Calculated properties

r²SCAN run on orthorhombic Li₆SnSi₂O₉ (Cmc2₁) finished: total magnetic moment per atom = 0.0 μB/atom
phonons alone in PBEsol, at 300 K run on cubic V₇Pt (Pm-3) finished: 300 K mean free path of conduction electrons = 2.0 nm
r2SCAN+rVV10 run on trigonal CsLa₂GeCl₂ (P-3m1) finished: average volume per atom = 32 Å³ per atom
Boltzmann equation in PET-MAD, on a structure that the potential relaxed and DFT didn't run on rhombohedral RbY₂CuO₄ (R-3m), temperature: 300 finished: mean lattice thermal conductivity κL at 300 K (BTE, machine learning potential) = 5.02 W/m·K, lattice thermal conductivity along the most conductive direction at 300 K from the Boltzmann transport equation with a machine-learned potential = 6.21 W/m·K, lowest directional lattice thermal conductivity at 300 K from the Boltzmann transport equation with a machine-learning interatomic potential = 2.64 W/m·K, max/min LTC anisotropy at 300 K (MLIP-BTE) = 2.35, average isotopically pure lattice thermal conductivity at 300 K (BTE, machine-learning potential) = 5.05 W/m·K, MLIP-BTE average phonon linewidth normalized by frequency at 300 K = 2.9 %
r²SCAN run on rhombohedral TaNb₂InC₂ (R3m) finished: density = 9.91 g cm⁻³, formation energy with respect to competing phases = -20 meV per atom, atomisation energy per atom = 7.02 eV atom⁻¹, D(EF) = 0.20 per eV per atom
r²SCAN run on orthorhombic BaTaNbO₆ (Pmc2₁) finished: average volume per atom = 14 Å³ per atom
r²SCAN run on hexagonal TiPtGa (P6₃/mmc) finished: largest atomic magnetic moment = 0.42 Bohr magnetons, μ_0M_s = 0.00 T, abs((N_↑ − N_↓)/(N_↑ + N_↓)) at EF = 0.0 %, ferromagnetic stabilization energy relative to the lowest competing magnetic order = -5 meV per magnetic atom
r2SCAN with independent particles and r2SCAN's gap, at long wavelengths run on trigonal BaCdSbH (P3m1) finished: long-wavelength birefringence in the independent-particle approximation = 0.435, independent-particle refractive index in the long-wavelength limit = 3.19
PBEsol, fully quasi-harmonic run on cubic perovskite CaPdH₃ finished: average linear CTE at 300 K from full quasi-harmonic PBEsol calculations = 11.9 10⁻⁶/K
r²SCAN run on tetragonal Cs₂PdH₄ (I4/mmm) finished: average volume per atom = 25 Å³ per atom
r2SCAN+rVV10 run on tetragonal K₄SbTe₇ (P-4m2) finished: average volume per atom = 37 Å³ per atom
r2SCAN+rVV10 run on hexagonal LaCl₃ (P6₃/m) (remark: without LO-TO splitting) finished: highest Γ-point phonon frequency = 258 cm⁻¹; vs expt.: highest zone-centre phonon = 217 cm⁻¹ (Raman scattering)
r²SCAN run on LiCaFeAs2 (Cmc21) finished: total magnetic moment per atom = 0.0 μB/atom
r2SCAN+rVV10 run on tetragonal Pd₃AuTl₂Se (P4/nmm) finished: density = 12.14 g cm⁻³, formation energy with respect to competing phases = 48 meV per atom, atomisation energy per atom = 3.78 eV atom⁻¹, D(EF) = 0.44 per eV per atom
r²SCAN run on Sc2Se3 (R-3) finished: density = 4.40 g cm⁻³, formation energy with respect to competing phases = 18 meV per atom, atomisation energy per atom = 5.08 eV atom⁻¹; vs expt.: Sc2Se3 (Fddd): cohesive energy = 4.91 eV per atom (heats of formation); Sc2Se3 (Sc2S3 type, orthorhombic, Fddd): density = 4.55 g/cm³ (298 K)
r²SCAN run on cubic RbTlZrCl₆ (F-43m) finished: ΔEf = -2.0 eV atom⁻¹
Boltzmann equation in r2SCAN run on orthorhombic TiGe₂O₆ (Cmmm), temperature: 300, grain: 20 finished: orientation-averaged phonon thermal conductivity at 300 K from r²SCAN Boltzmann transport calculations = 20.52 W/m·K, average relative linewidth ⟨Γ/ω⟩ at 300 K from the r2SCAN phonon Boltzmann equation = 1.8 %, off-diagonal fraction κOD/κL at 300 K (BTE, r2SCAN) = 5 %, lattice thermal conductivity κL at 300 K with 20 nm grains (r2SCAN) = 8.3 W/m·K
r²SCAN run on tetragonal Y₂Ag₂In (I4/mmm) finished: average volume per atom = 23 Å³ per atom
PBEsol run on hexagonal BaIr₂In₉ (P6/mmm) finished: total magnetic moment per atom = 0.0 μB/atom
r2SCAN+rVV10 run on rhombohedral YCl (R-3m) (remark: the magnetic order is undecided) finished: largest atomic magnetic moment = 0.27 Bohr magnetons, μ_0M_s = 0.18 T, abs((N_↑ − N_↓)/(N_↑ + N_↓)) at EF = 81 %, ferromagnetic stabilization energy relative to the lowest competing magnetic order = 1 meV per magnetic atom
r2SCAN+rVV10 run on CsAuF6 (R-3) finished: mean refractive index change per unit pressure = 32.07 10⁻³ per GPa, maximum M2 (longitudinal acoustic mode) = 41.75 10⁻¹⁵ s³/kg, largest Brillouin scattering figure of merit n⁷p²/ρv = 251 10⁻⁹ m² s/kg
r2SCAN+rVV10 run on tetragonal Tl₄PbI₆ (P4/mnc) finished: total magnetic moment per atom = 0.0 μB/atom
r2SCAN+rVV10, from the optical spectrum run on trigonal Zr₂CTe₂ (P-3m1) finished: free-carrier plasma frequency ωp = 3.67 eV
r²SCAN run on tetragonal Rb₂UTiO₆ (P4/nmm) finished: density = 6.31 g cm⁻³, atomisation energy per atom = 5.81 eV atom⁻¹
r2SCAN+rVV10 run on Li6PdPt2 (P6/mmm) finished: ħω_p (largest principal component) = 8.52 eV, ħω_p,max − ħω_p,min = 4.54 eV
r²SCAN run on hexagonal In₂AsP₃O₁₂ (P6₃) finished: average volume per atom = 13 Å³ per atom
r²SCAN run on K2Pb2O3 (R32) finished: total magnetic moment per atom = 0.0 μB/atom
the Bethe-Salpeter equation (on r2SCAN's bands) run on B1 SrO finished: BSE-calculated electron–hole binding energy of the lowest-lying spin-singlet exciton = 0.516 eV, splitting between the lowest singlet and the lowest bright exciton = 8 meV, E(first non-dark singlet) − E(S1) = 8 meV, first bright exciton's total oscillator strength = 4.33 per nm³, f_osc (first bright exciton, optimal polarization) = 4.3 per nm³, energy of the lowest singlet exciton relative to the lowest triplet = 45.8 meV
r²SCAN run on orthorhombic CdZn₂O₃ (Cmc2₁) finished: total magnetic moment per atom = 0.0 μB/atom
r²SCAN run on Re3C (P63/mmc) finished: density = 19.09 g cm⁻³, formation energy with respect to competing phases = 200 meV per atom, atomisation energy per atom = 7.31 eV atom⁻¹, D(EF) = 0.50 per eV per atom
r²SCAN run on orthorhombic SnICl (Pca2₁) finished: ε_inf = 5.65
r2SCAN, for the best-conducting or the mean polarisation run on B20 NiSi (P2₁3) (remark: above a zero of ε1 at 0.72 eV that is too damped to count) finished: lowest plasmon energy for the most conductive or the average polarisation = 21.38 eV